When CoMo2NiPt3 (space group #107) is calculated with DFT (r2SCAN), the cell volume per atom is 14.0 Å³/atom.
When SrCuS2O6 (space group P-1) is calculated with DFT (r2SCAN), the cell volume per atom is 13.7 Å³/atom.
When Au2RuO5 (space group Amm2) is calculated with DFT (r2SCAN), the cell volume per atom is 14.1 Å³/atom.
When Cu2FeMnO4 (space group #2) is calculated with r2SCAN+U, the cell volume per atom is 11.5 Å³/atom.
We ran r2SCAN+rVV10 on Bi3GaTe6 (space group #14) and found that its cell volume per atom is 34.8 Å³/atom.
When Al2HgNb2Si2Zn2 (space group #63) is calculated with DFT (r2SCAN), the cell volume per atom is 16.2 Å³/atom.
We ran DFT (r2SCAN) on AgCs (space group #221) and found that its cell volume per atom is 43.6 Å³/atom.
As measured, Fe2SiO4 (Pnma) has a volume of 10.96 Å³/atom (296 K, diffraction). We ran hybrid DFT (HSE06) on Fe2SiO4 (space group I-42d) and found that its cell volume per atom is 11.9 Å³/atom.
When As4FeOY4 (space group #115) is calculated with r2SCAN+rVV10, the cell volume per atom is 21.5 Å³/atom.
In experiments on Se (P21/c), the volume is 29.25 Å³/atom (150 K, diffraction). We ran r2SCAN+rVV10 on Se (space group #164) and found that its cell volume per atom is 23.9 Å³/atom.
In experiments on S2Ta3 (Aem2), the volume is 18.05 Å³/atom (diffraction). When S2Ta3 (space group #139) is calculated with DFT (r2SCAN), the cell volume per atom is 18.1 Å³/atom.
When MoCoPd3P5 (space group P21/m) is calculated with r2SCAN+rVV10, the cell volume per atom is 14.2 Å³/atom.
We ran DFT (r2SCAN) on FeNTi2 (space group #129) and found that its cell volume per atom is 11.9 Å³/atom.
When AlGaLi6Mg6P8 (space group #119) is calculated with r2SCANh, the cell volume per atom is 18.4 Å³/atom.
We ran DFT (LDA) on AsPdV (space group #189) and found that its cell volume per atom is 14.3 Å³/atom.
When Ba2BiCoO6 (space group I4/mmm) is calculated with DFT (r2SCAN), the cell volume per atom is 14.1 Å³/atom.